PBEsol run on tetragonal Nb-Ni-Ga compound NbNi9Ga2 (space group P4/mmm, #123), under biaxial strain of +1% in the (001) plane finished: length of lattice vector a = 3.612 Å, c lattice constant = 10.44 Å, density ρ = 9.277 g/cc, mean NN distance = 2.494 Å, shortest Nb–X distance (X in the first shell) = 2.537 Å, d_max from Nb to its first coordination shell = 2.554 Å
PBEsol run on rock-salt cadmium monoxide, at 3 gigapascals finished: length of lattice vector a = 4.656 Å, density ρ = 8.450 g/cc, mean NN distance = 2.328 Å, shortest Cd–X distance (X in the first shell) = 2.328 Å, d_max from Cd to its first coordination shell = 2.328 Å, ΔV/V_0 = -1.927 % [experiment: CdO (Fm-3m) at ambient pressure: a = 4.7 Å, density 8.1 g/cm³ (298 K)]
LDA run on wurtzite mercury(II) telluride, under biaxial strain of -1.5% in the (11-20) plane finished: length of lattice vector a = 4.526 Å, c lattice constant = 7.369 Å, density ρ = 8.209 g/cc, mean NN distance = 2.776 Å, shortest Hg–X distance (X in the first shell) = 2.776 Å, d_max from Hg to its first coordination shell = 2.788 Å [experiment: unstrained HgTe (F-43m): density 8.079 g/cm³ (single crystal, 290 K)]
PBEsol run on orthorhombic Pd-In-Al compound Pd2InAl3 (space group Fmm2, #42) finished: length of lattice vector a = 5.389 Å, lattice constant b = 8.886 Å, c lattice constant = 8.477 Å, density ρ = 6.685 g/cc, mean NN distance = 2.632 Å
PBE run on orthorhombic tantalum titanium silicide Ta2TiSi6 (space group C222, #21) finished: length of lattice vector a = 4.768 Å, lattice constant b = 8.286 Å, c lattice constant = 6.603 Å, density ρ = 7.361 g/cc, mean NN distance = 2.574 Å
PBE run on PtNi3 (space group C2/m), spins ferromagnetic finished: length of lattice vector a = 16.79 Å, lattice constant b = 2.646 Å, c lattice constant = 4.430 Å, density ρ = 12.56 g/cc, mean NN distance = 2.551 Å, cell angle beta (conventional cell) = 94.08 deg
PBEsol run on trigonal SnSiGe2 (space group P3m1, #156) finished: length of lattice vector a = 4.123 Å, c lattice constant = 20.25 Å, density ρ = 4.879 g/cc, mean NN distance = 2.486 Å
r²SCAN run on trigonal PdTe2 (palladium ditelluride) (space group P-3m1, #164), at 8 gigapascals finished: length of lattice vector a = 3.977 Å, c lattice constant = 4.938 Å, density ρ = 8.876 g/cc, mean NN distance = 2.674 Å, shortest Te–X distance (X in the first shell) = 2.674 Å, d_max from Te to its first coordination shell = 2.674 Å [experiment: PdTe2 (Cd(OH)2 (C6) type, P-3m1) at ambient pressure: density 8.33 g/cm³ (single crystal, pycnometry); PdTe2 (hexagonal, P-3m1) at ambient pressure: a = 4.04, c = 5.11 Å]
PBE run on NdCo4C (space group P6/mmm) finished: length of lattice vector a = 5.084 Å, c lattice constant = 6.693 Å
PBEsol run on hexagonal Ru-Ir compound RuIr (space group P-6m2, #187), under biaxial strain of -3% in the (0001) plane finished: length of lattice vector a = 2.627 Å, c lattice constant = 4.380 Å, density ρ = 18.61 g/cc, mean NN distance = 2.627 Å, shortest Ru–X distance (X in the first shell) = 2.627 Å, d_max from Ru to its first coordination shell = 2.664 Å
r2SCAN+D3(BJ) run on Al2Ge4O11 (space group P-1) finished: length of lattice vector a = 5.278 Å, lattice constant b = 5.299 Å, c lattice constant = 9.444 Å, density ρ = 3.782 g/cc, mean NN distance = 1.737 Å, shortest O–X distance (X in the first shell) = 1.687 Å
PBEsol run on sinoite (disilicon dinitride oxide), under biaxial strain of +3% in the (001) plane finished: length of lattice vector a = 9.199 Å, lattice constant b = 5.687 Å, c lattice constant = 4.813 Å, density ρ = 2.643 g/cc, mean NN distance = 1.687 Å, shortest Si–X distance (X in the first shell) = 1.655 Å [experiment: Si2N2O (Cmc21): a = 8.891, b = 5.478, c = 4.83 Å (diffraction, on the paper's own axes); unstrained Si2N2O (orthorhombic, Cmc21): density 2.81 g/cm³ (theoretical density)]
PBE run on Sc2InGaO6 (space group P-6m2) finished: length of lattice vector a = 3.446 Å, c lattice constant = 12.04 Å, density ρ = 4.965 g/cc, mean NN distance = 2.056 Å
PBE run on orthorhombic tungsten molybdenum oxide WMoO6 (space group Pmm2, #25), ε_[100] = +1.5%, uniaxial finished: length of lattice vector a = 3.836 Å, lattice constant b = 7.497 Å, c lattice constant = 4.038 Å, density ρ = 5.374 g/cc, mean NN distance = 1.821 Å, shortest W–X distance (X in the first shell) = 1.749 Å
r²SCAN run on trigonal indium aluminum phosphide InAlP2 (space group P3m1, #156) finished: length of lattice vector a = 4.007 Å, c lattice constant = 6.608 Å, density ρ = 3.682 g/cc, mean NN distance = 2.415 Å
PBEsol run on monoclinic yttrium tantalum niobium oxide Y2TaNbO8 (space group C2, #5) finished: length of lattice vector a = 6.963 Å, lattice constant b = 10.90 Å, c lattice constant = 5.046 Å, density ρ = 6.644 g/cc, mean NN distance = 1.957 Å, cell angle beta (conventional cell) = 130.9 deg
PBE+D3(BJ) run on trigonal Te (space group P3221) finished: length of lattice vector a = 4.314 Å, c lattice constant = 5.968 Å, density ρ = 6.610 g/cc, mean NN distance = 2.917 Å, shortest Te–X distance (X in the first shell) = 2.917 Å, d_max from Te to its first coordination shell = 2.917 Å [experiment: a = 4.457, c = 5.929 Å (hexagonal (A8), 293 K), density 6.24 g/cm³ (hexagonal-rhombohedral, metallic)]
PBE+D3(BJ) run on monoclinic VPt2Se4Te2 (space group C2/m, #12), ε_[010] = +1.6%, uniaxial finished: length of lattice vector a = 6.597 Å, lattice constant b = 11.37 Å, c lattice constant = 5.213 Å, density ρ = 8.611 g/cc, mean NN distance = 2.556 Å, shortest Se–X distance (X in the first shell) = 2.521 Å
PBE run on Y5Fe4Rh11B4 (space group P4/mmm) finished: length of lattice vector a = 4.119 Å, c lattice constant = 20.82 Å
PBEsol run on tetragonal lanthanum silver tantalum oxide LaAgTa2O7 (space group I-4m2, #119), ε_[110] = -3%, uniaxial finished: length of lattice vector a = 3.840 Å, c lattice constant = 21.47 Å, density ρ = 7.566 g/cc, mean NN distance = 2.029 Å, shortest Ag–X distance (X in the first shell) = 2.313 Å, d_max from Ag to its first coordination shell = 2.313 Å
PBE run on orthorhombic hafnium titanium oxide HfTi3O8 (space group Cmmm, #65), ε_[100] = +2%, uniaxial finished: length of lattice vector a = 6.755 Å, lattice constant b = 6.678 Å, c lattice constant = 6.037 Å, density ρ = 5.489 g/cc, mean NN distance = 1.975 Å, shortest Ti–X distance (X in the first shell) = 1.962 Å
PBEsol run on orthorhombic PdNiGeSi (space group Pmn2_1, #31), under biaxial strain of +0.8% in the (001) plane finished: length of lattice vector a = 3.474 Å, lattice constant b = 5.500 Å, c lattice constant = 5.865 Å, density ρ = 7.879 g/cc, mean NN distance = 2.367 Å, shortest Ge–X distance (X in the first shell) = 2.404 Å
PBE run on tetragonal barium hafnium lead oxide Ba2HfPbO6 (space group P4/mmm, #123) finished: length of lattice vector a = 4.272 Å, c lattice constant = 8.527 Å, density ρ = 8.070 g/cc, mean NN distance = 2.289 Å, shortest Hf–X distance (X in the first shell) = 2.069 Å, d_max from Hf to its first coordination shell = 2.136 Å
PBEsol run on D022 titanium trialuminide finished: length of lattice vector a = 3.816 Å, c lattice constant = 8.557 Å, density ρ = 3.434 g/cc, mean NN distance = 2.698 Å [experiment: a = 3.848, c = 8.596 Å, density 3.4 g/cm³]